DFT-PBEsol predicts that YCoC [No. 131] has a density ρ of 6.05 g cm⁻³ and a DOS at EF of 0.76 per eV per atom.

r²SCAN+rVV10 gives CsMnF4 [No. 85] (remark: the magnetic order is undecided) a maximum atomic magnetic moment μ_max of 3.24 μ_B, a magnetisation μ0M of 0.48 T and an energy change from FM to the most stable non-FM ordering of 0.0 meV per magnetic atom. In the lab, CsMnF4 (P4/n) shows an ordered moment of 4 μB (for Mn, 2.2 K, neutron powder diffraction).

DFT-HSE06 gives CaSnO3 [R-3] a computed bandgap of 4.85 eV. In experiments on it, the band gap is 4.4 eV (powder, optical absorption).

r²SCAN+rVV10 gives Cs2NiSnBr6 [Fm-3m] a density ρ of 4.77 g cm⁻³, an energy relative to competing phases of 18 meV per atom and a cohesive energy of the solid of 3.19 eV/atom.

DFT-r2SCAN predicts that Ti4Fe3Cu [Im-3m] has a density ρ of 6.40 g cm⁻³, a cohesive energy of the solid of 4.74 eV/atom and a DOS at EF of 0.782 per eV per atom.

DFT-r2SCAN gives CoRuSb4 [No. 12] a density ρ of 8.62 g cm⁻³, an energy relative to competing phases of 26 meV per atom and a cohesive energy of the solid of 3.71 eV/atom.

DFT-r2SCAN predicts that LaScGe [Pnma] has a ΔHf of -0.82 eV/atom.

DFT-r2SCAN gives PrCuBi2 [No. 129] a ΔHf of -0.57 eV/atom.